Simulation summary

Compound & Symmetry & Case & Method & Remark & Cell volume per atom [A^3/atom] & experiment \\
\hline
wurtzite magnesium telluride & - & - & r²SCAN & - & 34 & volume = 32.42 Å³/atom (diffraction) \\
Cu$_2$GaAlS$_4$ & #42 & - & GGA-PBEsol & doubtful: it relaxed to a cell whose proportions differ from the given one's by over 8% & 18 & - \\
InAlB2N4 & P3m1 & - & GGA-PBEsol & - & 9 & - \\
PbSn$_2$Se$_3$ & #164 & - & GGA-PBEsol & - & 27 & - \\
Co$_5$Ni$_2$Si$_2$Ge$_2$ & #156 & uniaxially strained by +1% along [11-20] & GGA-PBEsol & - & 11 & - \\
fcc metallic rhodium & - & uniaxially strained by -1.2% along [111] & DFT-LDA & - & 13 & unstrained Rh (Fm-3m): volume = 13.75 Å³/atom (diffraction) \\
WRh$_3$ & #139 & - & r2SCAN+rVV10 & - & 14 & WRh3 (P63/mmc): volume = 14.00 Å³/atom (diffraction) \\
C8H5ClN4 & P-1 & at 4.5 GPa & HSE06+D3(BJ) & doubtful: the cell isn't fully relaxed & 9 & C8H5ClN4 (P-1) at ambient pressure: volume = 11.48 Å³/atom (187 K, diffraction) \\